Computed values

- Ca2ScTaO6 (R-3, #148): DFT-PBEsol average volume per atom 12.2 Å³ per atom
- Fr6Te2SeS (P3, #143): DFT-HSE06 (remark: doubtful: it includes the strain energy of another functional's geometry) E_f -1.02 eV per atom
- SrHg2In2 (I4/mmm): rev-vdW-DF2 average volume per atom 28.2 Å³ per atom
- CuCNSe (P6_3mc, #186): r2SCAN+D3(BJ) E_f 0.26 eV per atom
- chalcopyrite AISe: ωB97X computed minimum direct band gap 4.778 eV; vs experimental value: band gap = 1.2 eV (powder, optical band gap)
- CrCo2In (Fm-3m, #225): DFT-r2SCAN density of electronic states g(E) within roughly 0.2 eV on either side of the Fermi level 0.956 states/eV per atom, average Fermi velocity 1.967 10⁵ m/s, spin polarisation of the electronic states near the Fermi level 18.58 %, largest atomic spin magnetic moment 2.180 Bohr magnetons
- Mg2ScPd3 (P4/mmm, #123): sX-LDA density of electronic states g(E) within roughly 0.2 eV on either side of the Fermi level 0.367 states/eV per atom
- Cs2Au2Zn2Te3Se (Cm): DFT-PBEsol polycrystalline longitudinal elastic wave velocity vl 2.058 km s⁻¹, transverse acoustic velocity vT in polycrystalline form 0.989 km s⁻¹, Debye temperature from elastic constants 104.1 K
- ZrSHCl (R3m, #160), +1.2% strain applied along the [1-100] axis: HSE06+D3(BJ) (remark: without LO-TO splitting) maximum zone-center phonon frequency (no LO-TO splitting) 1419 cm⁻¹
- HfCu (Pmma, #51): DFT-PBEsol (remark: without LO-TO splitting) maximum zone-center phonon frequency (no LO-TO splitting) 178 cm⁻¹
- ScAlSi (I4/mmm): DFT (LDA) average volume per atom 16.4 Å³ per atom
- Mo2NiSi2 (P4/mbm, #127): r2SCAN-L average volume per atom 13.4 Å³ per atom